DFT results

Formula, Space group, Case, Method, Static dielectric constant, measured
CsAuO2, Cmcm, -, PBEsol, 6.7, -
Ag2AlBTe4, I-4, -, r²SCAN, 10.5, -
ScSi2NbO8, I-4m2, -, PBEsol, 14.8, -
post-perovskite MgGeO3, Cmcm, -, r2SCAN+D3(BJ), 18.7, "MgGeO3 (Pbca): static permittivity = 6.8 (polycrystal, microwave dielectric measurement)"
InGaAl2O6, R3m, -, PBEsol, 13.9, -
ordered BaS0.25Se0.75, Cmmm, -1.2% (100) biaxial strain, PBEsol, 13.9, -
α-PbO2-type GeO2, Pbcn, -, r2SCAN+D3(BJ), 12.8, "GeO2 (P42/mnm): static permittivity = 14.5 (single crystal, in the basal plane, infrared reflectance)"
Li2PdH4, I4/mmm, -, PBEsol, 9.4, -
Cs3K2AuSb2, R-3m, -, r²SCAN, 12.0, -
CaCdZn2S4, Amm2, -1.5% uniaxial strain along [100], r²SCAN, 8.5, -
LuInS2, P63/mmc, -, PBEsol, 35.0, -
AgAlSnS4, I-4, -, r²SCAN, 8.4, -